Computed values

Crystal, Space group, Case, Method, Mean atomic volume [Å3/atom], observed
monoclinic Al₃As₈B₅, Pm, -, DFT-LDA, 16.5, -
α-GeSe, Pnma, -, rev-vdW-DF2, 23.6, volume = 22.57 Å³/atom (diffraction)
lisitsynite (BKO₆Si₂), -, at p = 1.5 GPa, r2SCAN meta-GGA, 12.0, BKO6Si2 (P212121) at ambient pressure: volume = 12.23 Å³/atom (diffraction)
C15 Co₂Nb, Fd3̄m, under biaxial strain of +2% in the (001) plane, DFT (PBEsol), 12.5, unstrained Co2Nb (Fd-3m): volume = 12.95 Å³/atom (diffraction)
MgCd2ZnTe4, Cm, -0.5% uniaxial strain along [001], MACE-MPA-0+D3(BJ) (machine-learned potential), 32.9, -
delafossite CuScO2, R-3m, -, MACE-MPA-0+D3(BJ) (machine-learned potential), 12.8, volume = 12.75 Å³/atom (diffraction)
rhombohedral In₂N₅Sc₃, R3̄m, [0001] axis strained uniaxially by +1%, PET-OMAD-S+D3(BJ) (machine-learned potential), 11.5, -
orthorhombic Si₂TiZr, Pmn2₁, -, DFT (PBE), 16.4, -
hexagonal PTa, P6̄m2, under biaxial strain of -2.25% in the (112̄0) plane, DFT (PBEsol), 15.2, -
trigonal Mo₂N₃W, P3̄m1, -, r2SCAN meta-GGA, 10.0, -
chalcopyrite CuAlS2, I-42d, -, DFT (PBEsol), 18.1, volume = 18.38 Å³/atom (diffraction)
cubic F₆LiNa₂Sc, Fm3̄m, -, DFT (PBE), 12.9, -
rhombohedral BiO₃Sc, R3m, at p = 2.5 GPa, DFT (PBEsol), 14.1, BiO3Sc (C2) at ambient pressure: volume = 13.73 Å³/atom (diffraction)
monoclinic Ga₄P₃Sb, Cm, -, DFT (PBEsol), 22.0, -
cubic Ba₃SrTe₄, Pm3̄m, [110] axis strained uniaxially by -2%, MACE-MPA-0 (machine-learned potential), 42.6, -
tetragonal O₇Sn₂Sr₃, I4/mmm, -, MACE-MPA-0+D3(BJ) (machine-learned potential), 14.4, O7Sn2Sr3 (Cmcm): volume = 14.12 Å³/atom (diffraction)
rhombohedral BiFeO₃, R3c, -, CHGNet 0.3.0 (machine-learned potential), 12.8, "volume = 12.40 Å³/atom (10 K, diffraction)"
hexagonal Ag₂O, -, [112̄0] axis strained uniaxially by -2%, r2SCAN meta-GGA, 14.1, unstrained Ag2O (Pn-3m): volume = 17.98 Å³/atom (diffraction)
hexagonal GaN, P6₃/mmc, -, RPBE, 10.2, GaN (P63mc): volume = 11.52 Å³/atom (diffraction)
zinc-blende GeSi, -, at p = 4 GPa, CHGNet 0.3.0+D3(BJ) (machine-learned potential), 20.4, -
tetragonal F₇K₃Mn, P4/mbm, -, PBE+U, 16.5, -
HfNb3Mo2C3, P3m1, -, r2SCAN meta-GGA, 13.8, -
wurtzite CdS, P63mc, +1% biaxial strain in the (0001) plane, Stillinger-Weber (force field), 25.2, unstrained CdS (P63mc): volume = 25.12 Å³/atom (diffraction)
trigonal Bi₃SeTe₂, P3m1, under biaxial strain of -1% in the (0001) plane, PET-OMat-S+D3(BJ) (machine-learned potential), 32.2, -
Ti2SiGe, Pmmm, +1% biaxial strain in the (001) plane, PET-OMat-S (machine-learned potential), 15.6, -
orthorhombic Ba₂Cu₃LaO₇, Pmmm, under biaxial strain of +1.6% in the (001) plane, CHGNet 0.3.0 (machine-learned potential), 14.5, -
argutite (GeO₂), -, -, DFT (PBE), 10.0, volume = 9.20 Å³/atom (diffraction)
orthorhombic NbO₄Y, Cmmm, at p = 7.5 GPa, DFT (PBEsol), 12.7, NbO4Y (C2/c) at ambient pressure: volume = 12.36 Å³/atom (diffraction)
cubic Fe₃Rh, Fm3̄m, -, MACE-MPA-0 (machine-learned potential), 12.8, -
TiVO4, P-421m, -2% uniaxial strain along [001], PET-OMat-S (machine-learned potential), 10.4, -
Sn5Ge3O8, Cm, at 1 GPa, DFT-LDA, 15.1, -
cubic AlLiLu₄Se₈, F4̄3m, under biaxial strain of -2.4% in the (110) plane, DFT (PBEsol), 24.6, -